formula & space group & case & functional & remark & result & experiment \\
\hline
trigonal GST225 & - & shear strain of +4.5% between the [1$\bar{1}$00] and [0001] directions & BEEF-vdW & - & E(ε) − E(0) 2.003 meV/atom; shear stress τ 0.296 GPa & - \\
Ni12AlP3 & P4/mmm & -0.8% biaxial strain in the (100) plane & HISS & - & cell volume per atom 10.1 Å^3/atom & - \\
Mn3Fe4HgO12 & C2/m & - & r²SCAN & - & net magnetic moment μ 0.22 Bohr magnetons per atom & - \\
Mo-Ni-Ag-Al compound MoNiAg$_{2}$Al$_{6}$ & Amm2 & at 9 GPa & PBEsol & - & electronic density of states near the Fermi level (within about 0.2 eV) 0.315 states/eV per atom & - \\
HgAsP & P3m1 & - & r²SCAN & doubtful: it relaxed to a cell whose proportions differ from the given one's by over 8% & calculated band gap E$_{g}$ 0.79 eV & - \\
Mg2CdZnS4 & P3m1 & - & HSE06 & - & calculated band gap E$_{g}$ 3.04 eV & - \\
ruthenium palladium nickel silicide RuPd$_{2}$NiSi$_{4}$ & Pm & ε_[010] = -1%, uniaxial & r²SCAN & - & cell volume per atom 13.6 Å^3/atom & - \\
MgSn2Cl6 & C2/m & - & rev-vdW-DF2 & - & bulk modulus 20 GPa & - \\
alpha-nitrogen(IV) oxide & - & - & LDA & - & CBM effective mass 4.00 mₑ & - \\
Ni-Ru-Al compound NiRu$_{4}$Al$_{5}$ & P3m1 & - & PET-OMat-S (machine-learned potential) & - & cell volume per atom 14.1 Å^3/atom & - \\
Zr3Ir2PdGaAl2 & Amm2 & on the lattice of Ti3Ir2PdGaAl2 & MS-PBEl & - & electronic density of states near the Fermi level (within about 0.2 eV) 0.340 states/eV per atom & - \\
HfIrPd & Cmcm & - & SevenNet-0 (machine-learned potential) & doubtful: it relaxed to a cell whose proportions differ from the given one's by over 8% & bulk modulus 182 GPa & - \\
FH$_{4}$InNa$_{2}$O$_{4}$ & P4/nmm & - & evGW0@PBEsol & - & calculated band gap E$_{g}$ 6.57 eV & - \\
C14H10 & P21 & at 1 GPa & r2SCAN+D3(BJ) & - & lowest q = 0 optical phonon frequency ν$_{opt}$ (minus sign if imaginary) 34.94 cm⁻¹ & - \\
Ti-W-Al-Cu compound Ti$_{2}$W$_{10}$Al$_{3}$Cu & Fmm2 & (001)-plane biaxial strain: +1.5% & PBEsol & - & cell volume per atom 15.4 Å^3/atom & - \\
β-Sn & I41/amd & - & CHGNet 0.3.0 (machine-learned potential) & - & energy difference ΔE relative to the diamond-type (A4) structure -134.2 meV/atom & - \\
Hf2 O6 Sn1 Zn1 & R3 & - & rev-vdW-DF2 & - & cell volume per atom 15.5 Å^3/atom & - \\
cobalt ruthenium antimonide CoRu$_{2}$Sb & Fm$\bar{3}$m & (111)-plane biaxial strain: +1% & HSE06 & - & net magnetic moment μ 0.56 Bohr magnetons per atom & - \\
MgTaCu4 & F-43m & - & EAM (force field) & - & cell volume per atom 14.5 Å^3/atom & - \\
niobium zirconium vanadium selenide NbZrV$_{2}$Se$_{8}$ & P2/m & at 1 GPa & r2SCAN+D3(BJ) & - & calculated band gap E$_{g}$ 0.00 eV & - \\
Ca-Hg-Pb compound Ca$_{4}$HgPb$_{2}$ & R$\bar{3}$m & - & HSE06 & doubtful: the gap is so narrow that the bands may be crossed or inverted & calculated smallest valence-to-conduction band gap at the same k-point 0.420 eV & - \\
O$_{6}$PSbZn$_{2}$ & Cmcm & - & r²SCAN & doubtful & reciprocal of the direction-averaged inverse hole effective mass 1.441 mₑ & - \\
As$_{5}$B$_{6}$Sb & Cm & (001)-plane biaxial strain: -1% & SCAN+rVV10 & - & CBM effective mass 0.29 mₑ & - \\
Au$_{4}$Ge$_{2}$MnNiS$_{8}$ & Amm2 & - & PBEsol & - & net magnetic moment μ 0.27 Bohr magnetons per atom & - \\
calcium strontium uranium oxide Ca$_{2}$SrUO$_{6}$ & R$\bar{3}$ & - & PBEsol & - & Hill shear modulus 47.39 GPa; VRH Young's modulus 122.7 GPa; elastic stiffness coefficient c$_{11}$ 179.3 GPa; elastic stiffness coefficient c$_{12}$ 82.00 GPa; elastic stiffness coefficient c$_{13}$ 59.58 GPa & - \\
Li8SnGeO8 & Amm2 & - & HSE06 & - & ΔH$_{f}$ -2.01 eV per atom & - \\
Mg-Hf-Nb-Ag compound MgHfNbAg & P4mm & - & revTPSS & - & reflectance R at λ = 589 nm 60.88 %; n at 589 nm 2.498; extinction coefficient at 589 nm 3.648; n at 193 nm 1.199; extinction coefficient at 193 nm 2.051 & - \\
ordered In$_{0.25}$Al$_{0.75}$S & P6$_{3}$mc & - & rev-vdW-DF2 & - & median optical excitation energy 5.330 eV; reciprocal of the direction-averaged inverse hole effective mass 0.594 mₑ & - \\
rhombohedral Bi & R-3m & +1.5% shear strain between [1-100] and [11-20] & WC & doubtful: the k-mesh, or the interpolation on it, may be too coarse & electronic density of states near the Fermi level (within about 0.2 eV) 0.119 states/eV per atom & - \\
NiLi2Mn2O6 & R3 & - & PET-OMat-S+D3(BJ) (machine-learned potential) & - & Hill shear modulus 37.77 GPa; VRH Young's modulus 101.0 GPa; VRH Poisson's ratio 0.336 & - \\
ilmenite-type nickel titanium trioxide & - & at 12 GPa & SevenNet-0 (machine-learned potential) & - & cell volume per atom 9.6 Å^3/atom & NiTiO3 (R-3) at ambient pressure: volume = 10.11 Å³/atom (diffraction) \\
Cl$_{2}$GeSeSr$_{4}$ & P2/m & - & r²SCAN & - & cell volume per atom 31.7 Å^3/atom & - \\